crystal; space group; system; theory; result; observed
ordered Hf0.25Ti0.75N; C2/m; -; PBEsol; formation enthalpy -1.89 eV atom⁻¹; -
MoSi2-type Ti2Zn; -; neutral Zn vacancy (V_Zn), simulation box of 27 atoms; PBEsol; electronic density of states near the Fermi level (within about 0.4 eV) 0.949 states/eV per atom; -
intermetallic RuIrGaAl (110) surface; P4mm; film thickness 4.2 Å; PBEsol; surface energy σ 2.32 J m-2; -
ordered Si0.5Ge0.5; P3m1; neutral Ge vacancy (V_Ge) (site 1 of 3), biaxially strained by +1.5% in the (0001) plane ({111} in cubic notation), cell of 24 atoms; PBEsol; "mean radial shift ⟨Δr⟩ of the defect's first neighbours (negative if inward) -0.173 angstrom; largest displacement magnitude among host-lattice atoms 0.463 angstrom"; -
corundum-type In2O3; R-3c; Zn substituting for In, 1 in 12; PBEsol; calculated ε(lowest unoccupied) − ε(highest occupied) 0.000 eV; -
cadmium beryllium selenide CdBe4Se5; I-4m2; (100) surface, film thickness 7.4 Å; HSE06; calculated band gap 2.46 eV; -
In5AlP6; Pmm2; -; PBE0@PBE; calculated band gap 2.32 eV; -
rutile VO2; P42/mnm; -; RPBE; V/N 10.2 Å3/atom; volume 9.77 Å³/atom (diffraction)